BaCa2SbP [P4mm] by r2SCAN+rVV10 -> effective hole mass parallel to the ab plane 1.5 m_e, hole effective mass along the c axis 3.5 m_e
TbScGe2O7 [C2] by r2SCAN (remark: 4f levels left out) -> computed energy band gap 4.75 eV
Zr2Ir [I4/mcm] by r2SCAN -> ε1 at 633 nm 2.7, ε2 at 633 nm 23
Ru5 Ti4 V1 [P4/mmm, no. 123] by r2SCAN -> N_3d(EF) of Ti in states/(eV·Ti atom) 0.22, N_3d(EF) of V in states/(eV·V atom) 1.16, N_4d(EF) of Ru in states/(eV·Ru atom) 0.18
Na2RhO2F [P-3m1] by r2SCAN -> electric field gradient (EFG) Vzz at rhodium nuclei -0.95 ×10²¹ V/m², ηQ(Rh) 0.00, electric field gradient (EFG) Vzz at fluorine nuclei 0.65 ×10²¹ V/m², ηQ(F) 0.00
i-MAX Sc2V4Al3C3 [C2/c, no. 15] by r2SCAN -> volume 13.3 Å³ per atom
Ag1 La2 Li1 O2 Se2 [P-4m2, no. 115] by r2SCAN -> conduction-band effective mass parallel to the ab plane 0.34 m_e, electron m* (∥ c) 0.44 m_e
double perovskite Sr2LuRuO6 by r2SCAN -> Curie–Weiss temperature -219 K; vs measured: Curie-Weiss temperature -353 K
Al4 Ca1 [I4/mmm, no. 139] by r2SCAN -> electric field gradient (EFG) Vzz at calcium nuclei 0.80 ×10²¹ V/m², ηQ(Ca) 0.00, Ca quadrupolar coupling magnitude 0.790 MHz, highest Ca NQR frequency 0.169 MHz
MgTiTa [P4/nmm] by r2SCAN -> Ti–Ta nearest-neighbor distance 2.79 angstrom, shortest Mg–Mg distance 3.06 angstrom
La7Pt5 [C2/m] by r2SCAN -> spectral width of the indefinite-permittivity range 0.00 eV, average imaginary part of the interband relative permittivity (800–2500 nm) 41
ErHg2 [P6/mmm] by r2SCAN -> N_5d(EF) of Er in states/(eV·Er atom) 0.98, N_5d(EF) of Hg in states/(eV·Hg atom) 0.025
Hf2 Ti3 Zr2 [C2/m, no. 12] by r2SCAN -> ρλ product along the least favorable axis 21.9 ×10⁻¹⁶ Ω m²
Ca1 Cu5 [R32, no. 155] by r2SCAN -> single-crystal elastic constant C11 95.2 GPa, single-crystal elastic constant C12 87.7 GPa, single-crystal elastic constant C13 76.3 GPa, single-crystal elastic constant C33 154 GPa, single-crystal elastic constant C44 21.4 GPa, single-crystal elastic constant C14 -4.7 GPa
C19H13N [C2/c, no. 15] by r2SCAN + spin-orbit coupling -> VB spin splitting 0.00 meV, k-linear spin-splitting coefficient of the valence band 0.00 eV Å, CB spin splitting 0.00 meV, conduction-band spin-splitting coefficient α 0.00 eV Å
Ag1 Br6 K2 Ni1 [I4/m, no. 87] by r2SCAN+U+rVV10 -> Ni–Br nearest-neighbor distance 2.51 angstrom, Ag–Br nearest-neighbor distance 2.62 angstrom, K–Br nearest-neighbor distance 3.35 angstrom